Calculated properties

r2SCAN+rVV10 run on sodium strontium bismuth telluride NaSr2BiTe (space group P4/nmm, tetragonal), (111) surface plane finished: γ_surf = 0.5 J m-2
r2SCANh run on lanthanum titanium oxide La4Ti3O12 (space group P21/c, monoclinic) finished: formation energy = -3.6 eV atom⁻¹
r2SCAN, against HSE06's band edges run on indium aluminum sulfide InAlS3 (space group P61, hexagonal), Be substituting for Al (Be(Al)) finished: dopant acceptor ionization energy E_A − E_V = 1.06 eV
r2SCAN+U+rVV10 run on iron gallium oxide FeGaO3 (space group R-3, rhombohedral) finished: formation energy = -1.9 eV atom⁻¹
r2SCAN run on intermetallic WNi6Sn (space group Pmm2, orthorhombic) finished: formation energy = -0.1 eV atom⁻¹
r2SCAN run on intermetallic Sc2ZrTaOs4 (space group P4/mmm, tetragonal) finished: shear modulus = 116 GPa, Young's modulus E = 297 GPa
r2SCAN run on TiAl2 (space group Cmmm), (100) surface finished: work function = 4.3 eV
r2SCAN+rVV10 run on titanium ruthenium tin silicide Ti5Ru10Sn2Si3 (space group C2/m, monoclinic), (22-3) surface plane finished: γ_surf = 2.8 J m-2
HSEsol run on magnesium cadmium zinc telluride MgCdZn2Te4 (space group I-42m, tetragonal) finished: calculated band-gap energy = 2.2 eV
r2SCAN+rVV10 run on barium gallium selenide BaGa4Se7 (space group Pmn21, orthorhombic) finished: calculated band-gap energy = 2.2 eV; vs measured: BaGa4Se7 (Pc): band gap = 2.64 eV
r2SCAN+rVV10 run on SnGe2S3 (space group Pnma, orthorhombic) finished: calculated band-gap energy = 1.0 eV
RPBE run on magnesium cadmium telluride MgCdTe2 (space group P-4m2, tetragonal), (112) surface plane (remark: relaxed again to a volume 8% larger than its try's) finished: E_ads(H) from RPBE = 1.63 eV
r2SCAN run on SrBiAlTiO6 (space group R3) finished: cell volume per atom = 11 Å3/atom
r2SCAN+rVV10 run on CsAg2I3 (space group Pnma) finished: cell volume per atom = 39 Å3/atom; vs measured: volume = 39.52 Å³/atom (diffraction)
r2SCAN run on nickel hafnium sulfide NiHf3S6 (space group P31m, trigonal) finished: cell volume per atom = 20 Å3/atom
PBEsol run on lanthanum nickel sulfide La2Ni2S (space group R-3m, rhombohedral) finished: K_0 = 88 GPa
r2SCAN run on zirconium aluminum nitride Zr3Al2N (space group P4132, cubic) finished: K_0 = 149 GPa
HSE06 run on CuSrBaSF3 (space group P4/nmm, tetragonal) finished: calculated band-gap energy = 3.0 eV
r2SCAN run on SiTe2 (space group I-43m, cubic), (110) surface plane (remark: may be polar) finished: γ_surf = 0.3 J m-2
r2SCAN run on Al (space group Pm, monoclinic) finished: K_0 = 55 GPa; vs measured: Al (Fm-3m): bulk modulus = 75 GPa (293 K)
r2SCAN+D4 run on Te4O9 (space group R-3, rhombohedral) finished: mass density = 5.92 g/cm³, energy relative to competing phases = -6 meV atom⁻¹; vs measured: density = 5.9 g/cm³ (single crystal)
r2SCAN run on yttrium gallium nitride Y4GaN3 (space group P63/mmc, hexagonal), (20-23) surface plane finished: γ_surf = 1.5 J m-2
r2SCAN run on sodium tantalum nitride NaTa2N3 (space group P63/mmc, hexagonal) finished: cell volume per atom = 12 Å3/atom
r2SCAN run on Cu5Ni11Ba4Cs4SiAs15 (space group P1, triclinic) finished: cell volume per atom = 22 Å3/atom